First-principles data

Within PBE+D3(BJ), CuInI4 [P-3m1] is found to have a volume per atom of 31.5 Å³/atom.

Within PET-OMat-S (machine-learned potential), Cd2HgZnSe4 [#8] is found to have a volume per atom of 28.4 Å³/atom.

NbZrTi2O8 [#25] was studied in MACE-MPA-0 (machine-learned potential), where its volume per atom equals 10.9 Å³/atom.

TiSi3O8 [#5] was studied in DFT-LDA, where its volume per atom equals 15.4 Å³/atom.

B1 lead sulfide was studied in MS2, where its volume per atom equals 26.2 Å³/atom. Measurements on it find a volume of 25.91 Å³/atom (150 K, diffraction).

NiAs-type titanium monosulfide was studied in DFT (PBE), where its volume per atom equals 14.9 Å³/atom. Experimentally, TiS (P63/mmc) has a volume of 15.18 Å³/atom (diffraction).

Within MACE-MPA-0 (machine-learned potential), marcasite-type RuSb2 [Pnnm] is found to have a volume per atom of 21.7 Å³/atom. Experiment gives RuSb2 (Pnnm) a volume of 21.05 Å³/atom (diffraction).

Within PET-OMat-S+D3(BJ) (machine-learned potential), Cs2PbGeCl6 [#225] is found to have a volume per atom of 32.7 Å³/atom.

Within MACE-MPA-0 (machine-learned potential), Bi2RuFeO6 [R3] is found to have a volume per atom of 13.0 Å³/atom.

Within Stillinger-Weber (force field), Cd3ZnSe4 [#6] (+2.4% [100] uniaxial strain) is found to have a volume per atom of 26.7 Å³/atom.

Within r2SCAN meta-GGA, bcc iron [#229] is found to have a volume per atom of 11.7 Å³/atom. In the lab, it shows a volume of 11.70 Å³/atom (8 K, diffraction).

CoNiTe2 [#164] (5 GPa) was studied in DFT (PBE), where its volume per atom equals 17.3 Å³/atom.